Within GGA-PBE, a sheet of NbS2 (+1.5% biaxial strain in its plane) is found to have a density of states within about 0.2 eV of the Fermi level of 0.621 states/eV per atom.
Ni2MnIn (Fm-3m) (-0.8% biaxial strain in the (001) plane) was studied in optB86b-vdW, where its density of states within about 0.2 eV of the Fermi level equals 0.694 states/eV per atom, its mean Fermi velocity equals 4.521 10⁵ m/s, its spin polarisation near the Fermi level equals -34.06 % and its largest spin moment on one atom equals 3.508 μB. Experimentally, unstrained Ni2MnIn (Fm-3m) has an ordered moment of 3.7 μB (for Mn, 15 K, XMCD).
tetragonal C<sub>5</sub>Hf<sub>2</sub>Ta<sub>3</sub> (I4/mmm) (lattice fixed to that of Ta<sub>3</sub>Ti<sub>2</sub>C<sub>5</sub>) was studied in GGA-PBEsol, where its density of states within about 0.2 eV of the Fermi level equals 0.265 states/eV per atom.
Within GGA-PBEsol, 4H-Au (P63/mmc) is found to have a density of states within about 0.2 eV of the Fermi level of 0.295 states/eV per atom, a mean Fermi velocity of 12.90 10⁵ m/s, a shear modulus (Hill average) of 26.74 GPa, a Young's modulus (Hill average) of 76.31 GPa, an elastic constant C11 of 222.9 GPa and an elastic constant C12 of 167.3 GPa. Experiment gives Au (Fm-3m) a shear modulus of 27 GPa (polycrystal, pure, annealed) and a Young's modulus of 79 GPa.
Within GGA-PBE, orthorhombic Ge<sub>2</sub>PbSn (Pmn2<sub>1</sub>) is found to have a density of states within about 0.2 eV of the Fermi level of 0.129 states/eV per atom.
Within GGA-PBEsol, trigonal AuInS<sub>2</sub> (P3m1) is found to have a density of states within about 0.2 eV of the Fermi level of 0.179 states/eV per atom and a mean Fermi velocity of 3.900 10⁵ m/s.
orthorhombic CuLaO<sub>3</sub>Rb (Imm2) (under an applied pressure of 8 GPa) was studied in PW91, where its density of states within about 0.2 eV of the Fermi level equals 0.157 states/eV per atom.
rhombohedral Nb<sub>4</sub>Te<sub>3</sub> (R-3m) was studied in GGA-PBEsol, where its density of states within about 0.2 eV of the Fermi level equals 1.090 states/eV per atom.
trigonal BrY (P-3m1) (lattice fixed to that of YI) was studied in r²SCAN, where its density of states within about 0.2 eV of the Fermi level equals 1.499 states/eV per atom and its mean Fermi velocity equals 1.775 10⁵ m/s.
Within r2SCAN+rVV10, CuInBi (I4mm) (remark: doubtful) is found to have a density of states within about 0.2 eV of the Fermi level of 0.393 states/eV per atom and a mean Fermi velocity of 9.155 10⁵ m/s.
D022 Al<sub>3</sub>Nb (I4/mmm) was studied in GGA-PBE, where its density of states within about 0.2 eV of the Fermi level equals 0.137 states/eV per atom, its Drude plasma energy (mean over directions) equals 1.619 eV, its Drude plasma energy (in the basal plane) equals 1.568 eV, its Drude plasma energy (along c) equals 1.715 eV, its resistivity times mean free path, ρλ (mean over directions) equals 70.72 10⁻¹⁶ Ω m² and its resistivity times mean free path, ρλ (in the basal plane) equals 78.25 10⁻¹⁶ Ω m².
Ti (P6/mmm) (-1.6% biaxial strain in the (11-20) plane) was studied in LDA, where its density of states within about 0.2 eV of the Fermi level equals 0.964 states/eV per atom, its energy relative to the unstrained cell equals 5.849 meV/atom and its mean in-plane stress, positive in tension equals -3.766 GPa.
Within r²SCAN, tetragonal CHf<sub>2</sub>N (P4/mmm) (+1% biaxial strain parallel to (100)) is found to have a density of states within about 0.2 eV of the Fermi level of 0.213 states/eV per atom and a mean Fermi velocity of 9.405 10⁵ m/s.
Hf2ZrTiN4 (P2/m) (+1% biaxial strain in the (001) plane) was studied in GGA-PBE, where its density of states within about 0.2 eV of the Fermi level equals 0.394 states/eV per atom, its energy relative to the unstrained cell equals 3.146 meV/atom and its mean in-plane stress, positive in tension equals 4.606 GPa.
Within rSCAN, LaCu2 (P6/mmm) is found to have a density of states within about 0.2 eV of the Fermi level of 0.601 states/eV per atom and a mean Fermi velocity of 5.580 10⁵ m/s.
Within PBEsol+D3(BJ), AsBiIn₂ (P4̄m2, no. 115) is found to have a density of states within about 0.2 eV of the Fermi level of 0.437 states/eV per atom and a mean Fermi velocity of 9.487 10⁵ m/s.
Within GGA-PBEsol, MnCd2ZnO4 (P3m1) is found to have a density of states within about 0.2 eV of the Fermi level of 0.088 states/eV per atom, a spin polarisation near the Fermi level of 58.18 % and a largest spin moment on one atom of 4.227 μB.
Within GGA-PBE, Cd4SSeTe2 (Pmm2) is found to have a density of states within about 0.2 eV of the Fermi level of 0.229 states/eV per atom.
Within r²SCAN, TaNbCo3Cu3 (P-6m2) (-1.2% biaxial strain in the (11-20) plane) is found to have a density of states within about 0.2 eV of the Fermi level of 0.774 states/eV per atom, an energy relative to the unstrained cell of 3.958 meV/atom and a mean in-plane stress, positive in tension of -4.210 GPa.
Within GGA-PBE, cubic Cl<sub>6</sub>NbTi (Fm-3m) (under an applied pressure of 2 GPa) is found to have a density of states within about 0.2 eV of the Fermi level of 0.629 states/eV per atom.
Within GGA-PBEsol, orthorhombic B<sub>2</sub>FeNi (Amm2) is found to have a density of states within about 0.2 eV of the Fermi level of 0.456 states/eV per atom, a mean Fermi velocity of 3.009 10⁵ m/s, a spin polarisation near the Fermi level of 5.86 % and a largest spin moment on one atom of 0.946 μB.
Within PBE+SOC, tetragonal B<sub>4</sub>C<sub>4</sub>ScSr (P4/m) (-3% [110] uniaxial strain, lateral dimensions fixed) is found to have a density of states within about 0.2 eV of the Fermi level of 0.114 states/eV per atom.
orthorhombic AgAuSn<sub>8</sub> (C222) (lattice fixed to that of AuCuSn<sub>8</sub>) was studied in GGA-PBE (remark: doubtful), where its density of states within about 0.2 eV of the Fermi level equals 0.473 states/eV per atom.
rock-salt SbY (Fm-3m) (under an applied pressure of 4.5 GPa) was studied in r²SCAN, where its density of states within about 0.2 eV of the Fermi level equals 0.117 states/eV per atom.